Computed values

[DFT-HSE06] InGa2AlO6 (C2/m): computed minimum direct energy gap = 4.21 eV
[DD-r2SCANH with spin-orbit coupling] Cd6Te5S (P3m1): computed bandgap energy = 1.17 eV
[DFT-r2SCAN] Sc4NiPd3 (Im-3m), neutral Ni vacancy: net moment change per monovacancy (ΔM_vac) = 0.00 μB
[DFT-r2SCAN] ScHf3Pt4Sn4 (#215), neutral V_Hf: net moment change per monovacancy (ΔM_vac) = 0.00 μB
[DFT-r2SCAN] Ba2P2Se6 (#14): average volume per atom = 29.6 Å3/atom [observed: volume 28.68 Å³/atom (diffraction)]
[r2SCAN+U] V3(BO3)2 (#58): maximum on-site magnetic moment = 2.25 μB, saturation magnetic polarisation J_s = 0.00 T, energy gain of the FM state over the most stable alternative spin configuration = -78 meV per magnetic atom
[an estimate of Ce³⁺'s light (r2SCAN+U ΔSCF and a learned potential's force constants)] Ba2(BO3)Br (P-3m1): estimated Ce³⁺ Stokes shift = 0.11 eV, estimated FWHM of each of the two Ce³⁺ emission bands at room temperature = 141 meV
[DFT-r2SCAN] SiO2 (R-3): computed minimum direct energy gap = 6.54 eV [observed: SiO2 (P42/mnm): optical gap 8.75 eV (single crystal, 290 K, optical absorption threshold)]
[r2SCAN+rVV10] LiBiMg4Te3 (#160): computed bandgap energy = 1.87 eV
[r2SCAN+rVV10] NiPdF8 (#5): average volume per atom = 11.2 Å3/atom
[GW (G₀W₀@r2SCAN)] MgAs2O6 (C2/c), start: r²SCAN: computed bandgap energy = 6.63 eV
[DFT-r2SCAN] TiSi2(118) slab (#141): workfunction = 4.41 eV [observed: TiSi2 (Fddd): work function 4 eV]